Calculated properties

When rhombohedral Li4CoO2F3 (R-3m) is calculated with r2SCAN+rVV10, the density is 3.72 g cm⁻³, the energy above the convex hull of competing phases is 1 meV per atom and the cohesive energy (E_coh) is 4.62 eV/atom.
We ran DFT (r2SCAN) on orthorhombic Cs2NiP2 (Cmcm) and found that its magnetic moment is 0.0 Bohr magnetons per atom.
When triclinic RbLi3SiO4 (P-1) is calculated with hybrid DFT (HSE06), the theoretical band gap is 6.2 eV.
We ran DFT (r2SCAN) on monoclinic Sc4Fe2AlSi3 (Cm) and found that its cell volume per atom is 17 Å3/atom.
We ran DFT (r2SCAN) on tetragonal Ti5Sn2Si (I4/mcm) and found that its E_form is -0.6 eV/atom.
We ran DFT (r2SCAN) on cubic Ni3AlH (Pm-3m) and found that its magnetic moment is 0.0 Bohr magnetons per atom.
When monoclinic silver nickelate (C2/m) is calculated with DFT (r2SCAN), the maximum magnetic moment on an individual atom is 1.43 μB, the spontaneous magnetization is 0.26 T and the magnitude of the spin polarization at the Fermi level is 100 %. In the lab, AgNiO2 (2H hexagonal, charge-ordered sqrt3 x sqrt3 cell, P6322) shows an ordered moment of 1.522 μB (for Ni, 4 K, neutron powder diffraction).
When tetragonal YbY2O4Cl (P4/mmm) is calculated with DFT (PBEsol), the Hubbard-I f-to-conduction-band excitation energy is 7.5 eV.
We ran DFT (PBE) on orthorhombic Mo4PtB4 (P222_1) and found that its bulk modulus B0 is 293 GPa.
When AuICl (I-42d) is calculated with rev-vdW-DF2, the density is 6.59 g cm⁻³ and the energy above the convex hull of competing phases is 9 meV per atom.
When tetragonal LiBa3Bi2 (I4/mmm) is calculated with DFT (r2SCAN), the cell volume per atom is 39 Å3/atom.
When monoclinic Sc6FeSb (P2_1/m) is calculated with DFT (PBE), the E_form is -0.3 eV/atom.